Simulation summary

V4ZnC2P (P-6m2), on the lattice of V4AlC2P by r2SCAN+D3(BJ)-ATM => density of states within about 0.2 eV of the Fermi level 0.466 states/eV per atom
Th₂NBiO (No. 156) by SevenNet-0 (machine-learned potential) => bulk modulus 107 GPa
CuGaSn (No. 129) by PET-MAD-S 1.6 (machine-learned potential) => lowest optical phonon at the zone centre (negative if imaginary) 62.98 cm⁻¹
PdMn₈ (No. 139), constrained to the PdNi₈ lattice by PET-OMat-S (machine-learned potential) => lowest optical phonon at the zone centre (negative if imaginary) 130.9 cm⁻¹
SrCuGe₃ (No. 107) by DFT-HSE06 => calculated band gap 0.00 eV
In5AlN3As3 (P3m1) by DFT-r2SCAN => density 5.838 g/cm³, mean distance to the nearest neighbour 2.296 Å, lattice constant a 3.848 Å, lattice constant c 19.25 Å, mean distance from the N site to its 4 nearest neighbours 2.261 Å
ordered Na₁.₇₅Li₀.₂₅O (No. 44) by DFT-HSE06 => highest zone-centre vibration of the computed cell 432.0 cm⁻¹, energy of mixing from Li2O and Na2O in the P42/mnm structure 26.34 meV/atom
strontium oxide (No. 221) by r2SCAN0 => volume 14.8 Å³/atom; vs measured: SrO (Fm-3m): volume 14.99 Å³/atom (diffraction)
KLuO₂ (No. 194), constrained to the KYO₂ lattice by PBE0 => calculated smallest direct gap 5.764 eV
antifluorite magnesium silicide, (111) biaxial strain, ε_∥ = +2%, ε_⊥ = 0 by AM05 => energy relative to the unstrained cell 6.810 meV/atom, mean in-plane stress, positive in tension 2.580 GPa
OsRu₃Se₈ (No. 148) by mBEEF (remark: doubtful: it includes the strain energy of another functional's geometry) => energy of mixing from RuSe2 and OsSe2 in the Pa-3 structure -1.028 meV/atom
TaMoInC (No. 187) by DFT-PBEsol => volume 14.9 Å³/atom
Sn7STe6 (R-3m) by DFT-r2SCAN (remark: without LO-TO splitting) => top optical phonon 183 cm-1
PtNiGe₂Si₂ (No. 166), -1.2% strain applied along the [0001] axis by DFT-PBEsol => density of states within about 0.2 eV of the Fermi level 0.334 states/eV per atom, energy relative to the unstrained cell 0.813 meV/atom, uniaxial stress, positive in tension -1.492 GPa
Sr₂Cr₃As₂O₂ (No. 119) by DFT-r2SCAN => calculated band gap 0.00 eV
Li₂SrGeSe₂S₂ (No. 42) by DFT-PBEsol => bulk modulus 39 GPa
Sr₄Zn (No. 87) by DFT (LDA) => density of states within about 0.2 eV of the Fermi level 1.218 states/eV per atom
Sc₃Ru₂Al (No. 123) by DFT-r2SCAN => lattice constant a 3.263 Å, lattice constant c 9.800 Å, density 5.791 g/cm³, mean distance to the nearest neighbour 2.774 Å
orthorhombic barium indate, +2.4% strain applied along the [100] axis by DFT-r2SCAN (remark: without LO-TO splitting) => top optical phonon 660 cm-1
AuGeSb (No. 156) by PET-OMat-S (machine-learned potential) (remark: doubtful: it relaxed to a cell whose proportions differ from the given one's by over 8%) => elastic constant C44 19.63 GPa, Poisson's ratio (Hill average) 0.348, longitudinal speed of sound in a polycrystal 2.207 km/s, transverse speed of sound in a polycrystal 1.065 km/s, elastic Debye temperature 125.9 K
Au₃Cu₅ (No. 65), +1.2% equibiaxial strain in (001) by MACE-MPA-0 (machine-learned potential) => volume 14.5 Å³/atom
Sc₄NSe₃ (No. 65) by DFT-r2SCAN => electron-phonon coupling constant λ 0.367, electrons' mean free path at 300 K 4.226 nm
Ga5AsSb4 (R3m) by DFT-PBEsol => density of states within about 0.2 eV of the Fermi level 0.035 states/eV per atom, shear modulus (Hill average) 31.90 GPa, Young's modulus (Hill average) 80.02 GPa, elastic constant C11 101.0 GPa, elastic constant C12 33.81 GPa, elastic constant C13 27.25 GPa
Zn₄Pd₂GaAl (No. 187) by LAK (remark: doubtful: it includes the strain energy of another functional's geometry) => energy of formation -0.30 eV/atom